Computed values

MnAl2Si (P6_3/mmc, hexagonal) / r²SCAN / enthalpy of formation: -0.19 eV per atom
FeCr2O4 (I41/amd) / DFT (HSE06) / bandgap of the HSE06 calculation used as input to G0W0: 2.76 eV
L12 Fe3Ga / r²SCAN / density ρ: 8.16 g/cm3 / E_hull (compound itself excluded from the hull): -26 meV per atom / cohesive energy per atom: 4.33 eV per atom / Fermi-level density of states: 0.39 per eV per atom
ZrSe5 (Cmcm, orthorhombic) / rev-vdW-DF2 / enthalpy of formation: -0.71 eV per atom
Ta5Mo11 (Pm) / r²SCAN / volume per atom: 16.3 A^3/atom
Cs6OCl4 (R-3c, rhombohedral) / HSE / net spin moment: 0.00 μB/atom
Cu3Mn3O8 (P4_32_12, tetragonal) / r2SCAN+U / net spin moment: 0.57 μB/atom
CsK2Au3Sb2 (R-3m, rhombohedral) / evGW0 / theoretical bandgap energy: 1.67 eV
Cu2FeO2(BO3) ludwigite / HSE / net spin moment: 0.00 μB/atom
Ba2Pb2CuFeO6 (Pnc2, orthorhombic), transition: Néel / r2SCAN+U linear response, Monte Carlo / antiferromagnetic ordering temperature T_N from linear-response exchange parameters: 257 K
aluminum arsenate (AlAsO4) (I-4, tetragonal) / r2SCAN+rVV10 / volume per atom: 15.7 A^3/atom [lab value: volume 13.29 Å³/atom (diffraction)]
KNiTiS3 (P2_1/m, monoclinic), (11-1) surface / r²SCAN / specific surface energy: 0.44 J m-2
SrZnAsF (P4/nmm) / r2SCAN+rVV10 / density ρ: 5.44 g/cm3 / E_hull (compound itself excluded from the hull): -25 meV per atom / cohesive energy per atom: 4.03 eV per atom
Cu7V6O19 (P-1, triclinic) / r2SCAN+U+rVV10 / B0: 139 GPa
ZrTi3 (P6_3/mmc, hexagonal), (21-32) surface / r²SCAN (remark: perhaps lowered by a distortion) / specific surface energy: 2.11 J m-2
EuIrIn2 (Cmcm) / r²SCAN / net spin moment: 1.73 μB/atom
Nb2Cr2C3 (C2/m, monoclinic) / PBEsol+DMFT at 600 K with a fixed double counting / magnetic-ion character at the poorer band edge in DMFT, set to 0 if gapless or if a wide band determines the gap: 0.00 % / mean long-time local moment on chromium in dynamical mean-field theory: 0.34 μ_B
manganese gallium nitride (Mn3GaN) (Pm-3m, cubic) / r²SCAN / shear modulus: 68 GPa / Young's modulus of elasticity: 170 GPa
Mg3Hf2Ni2 (Cmmm, orthorhombic) / r²SCAN / B0: 71 GPa
Pm2RuGa3 (P6_3/mmc, hexagonal) / r²SCAN / shear modulus: 57 GPa / Young's modulus of elasticity: 144 GPa
Zr2MoO6 (P-1, triclinic) / r2SCAN+U (remark: the magnetic order is undecided) / net spin moment: 0.22 μB/atom
CF4 (C2/c), (10-1) surface, another cut / r2SCAN+rVV10 / specific surface energy: 0.12 J m-2
PtGeS (Pca2_1, orthorhombic) / HSE / theoretical minimum vertical gap between the valence and conduction bands: 2.01 eV
hexagonal Mn5Si3 / r²SCAN / shear modulus: 88 GPa / Young's modulus of elasticity: 220 GPa
LiLa2FeO6 (R-3, rhombohedral) / HSE / enthalpy of formation: -2.54 eV per atom
MnPO4·H2O (C2/c) / r2SCAN+U / volume per atom: 9.9 A^3/atom [lab value: volume 9.05 Å³/atom (4 K, diffraction)]
barium nitride hydride (Ba2NH) (R-3m, rhombohedral) / HSE / theoretical bandgap energy: 1.98 eV
BaCa2O3 (P-3m1, trigonal) / r²SCAN / B0: 98 GPa
nickel chromate (NiCrO4) (P2/c, monoclinic) / HSE / theoretical bandgap energy: 1.77 eV
ScCo4Ge6 (I-42m, tetragonal), (112) surface, treated as non-magnetic / r²SCAN / specific surface energy: 1.36 J m-2
BaPd2In (Pnma, orthorhombic) / r²SCAN / volume per atom: 24.6 A^3/atom
Co21Ge2B6 (Fm-3m) / r²SCAN / density ρ: 8.59 g/cm3 / E_hull (compound itself excluded from the hull): 27 meV per atom / cohesive energy per atom: 5.08 eV per atom / Fermi-level density of states: 0.78 per eV per atom